When Hf2GaB6 in P6/mmm, hexagonal is calculated with r2SCAN meta-GGA, the electrical resistivity at 300 K is 16.5 μΩ cm. We ran r2SCAN meta-GGA on LaFe2Ge2 in I4/mmm, tetragonal and found that its atomic volume is 17.2 A^3/atom. We ran mBEEF on PtRh2Al4 in Cmmm, orthorhombic and found that its density of states within about 0.2 eV of the Fermi energy is 0.305 states/eV per atom. When Cs2RbKF4 in P2/m, monoclinic is calculated with optPBE-vdW, the atomic volume is 24.6 A^3/atom. When Be2Sn2BiSb3 in C2, monoclinic is calculated with rev-vdW-DF2, the density of states within about 0.2 eV of the Fermi energy is 0.027 states/eV per atom. We ran DFT (PBEsol) on CuAlSn2O6 in R3, rhombohedral and found that its E_form is -1.71 eV/atom. We ran DFT-LDA on aluminum monotelluride in F-43m, cubic and found that its calculated band gap E_g is 0.00 eV. When Sr3PtO4 in I4/mmm (on the lattice of Ba3PtO4) is calculated with DFT (PBEsol), the minimum optical phonon frequency ω_min at the Γ point (imaginary modes negative) is -113.9 1/cm. We ran r²SCAN+rVV10 on Sn4S5O in Cm, monoclinic and found that its average distance from O to its 3 nearest neighbors is 2.127 Å and its average distance from S to its 3 nearest neighbors is 2.617 Å. When TaNbAu10 in C2/m is calculated with DFT (PBEsol), the atomic volume is 17.1 A^3/atom. We ran DFT (PBEsol) on orthorhombic LaGaO3 in Pnma (+3.6% shear strain between [100] and [010]) and found that its minimum optical phonon frequency ω_min at the Γ point (imaginary modes negative) is 58.94 1/cm, its ε_∞ (isotropic average) is 5.088 and its mean long-wavelength refractive index is 2.256. When Rb2PdAsP in P21/m, monoclinic (-1.2% biaxial strain in the (001) plane) is calculated with GLLB-SC, the calculated band gap E_g is 2.03 eV. We ran DFT (PBEsol) on RbMgAsBr5Cl in P1 and found that its ε_∞ (isotropic average) is 3.571 and its mean long-wavelength refractive index is 1.890. We ran r²SCAN+D3(BJ)-ATM on In3AlAsSb3 in Pm, monoclinic and found that its E_form is -0.24 eV/atom. We ran DSH on Li4CuNBrCl in Imm2, orthorhombic (-0.5% biaxial strain in the (010) plane) and found that its calculated direct gap E_g,dir is 3.819 eV. When BeHg3S4 in I-42m, tetragonal is calculated with r2SCAN meta-GGA (remark: without LO-TO splitting), the highest optical phonon frequency at Γ is 490 1/cm. When Na2GeBr2Cl2 in Cmmm, orthorhombic is calculated with DFT-LDA, the E_form is -1.48 eV/atom. Measurements on Cu2CdGeSe4 (I-42m) find a band gap of 1.14 eV (powder, external quantum efficiency edge). When stannite Cu2CdGeSe4 in I-42m is calculated with HSE12, the calculated band gap E_g is 1.20 eV. We ran HSE06 hybrid DFT on Nb3CoAl3Ge2 in P-62m, hexagonal and found that its calculated band gap E_g is 0.00 eV. We ran rVV10 on copper metasilicate in Pmma, orthorhombic (+1% biaxial strain in the (001) plane, other dimensions held) (remark: not the ground state) and found that its net spin moment is 0.20 μ_B/atom. We ran HSE06 hybrid DFT on CaMg3Ge8 in R-3m and found that its density of states within about 0.4 eV of the Fermi energy is 0.172 states/eV per atom. When 2H-vanadium disulfide is calculated with DFT-LDA (remark: doubtful), the atomic volume is 15.9 A^3/atom. When NaInSnF6 in P312 (+1% biaxial strain in the (0001) plane) is calculated with HSE06 hybrid DFT, the minimum optical phonon frequency ω_min at the Γ point (imaginary modes negative) is 47.22 1/cm. We ran HSE06 hybrid DFT on In2Al2AsSb3 in Pmm2, orthorhombic and found that its E_form is -0.29 eV/atom. When KSc2FeO6 in R-3, rhombohedral is calculated with PBEsol+SOC, the net spin moment is 0.30 μ_B/atom. When AgZnAsO4 in I-4, tetragonal is calculated with DFT (PBEsol), the bulk modulus B is 46 GPa. When InBiS2 in R-3m, rhombohedral is calculated with r2SCAN meta-GGA, the calculated band gap E_g is 0.00 eV. When Mg2Zn3STe4 in R3m, rhombohedral is calculated with r2SCAN meta-GGA, the atomic volume is 28.7 A^3/atom. When unstrained Fe2CoSi (F-43m) is measured, the saturation moment per atom is 1.22 μB (polycrystal, 5 K, SQUID magnetometry at 5 T). When inverse Heusler Fe2CoSi in F-43m (+0.75% biaxial strain in the (001) plane) is calculated with DFT (PBEsol), the net spin moment is 1.22 μ_B/atom. When Sr2Bi2O7 in Imma is calculated with TASK, the calculated direct gap E_g,dir is 1.613 eV. When AlBP2 in R3m, rhombohedral (at 4.5 GPa) is calculated with HSE06 hybrid DFT, the calculated band gap E_g is 1.12 eV. When YSc2InN4 in Pmm2, orthorhombic (+1% biaxial strain in the (010) plane) is calculated with SevenNet-0 (machine-learned potential), the total energy per atom referenced to zero strain is 2.363 meV per atom and the average in-plane stress (tensile positive) is 2.930 GPa.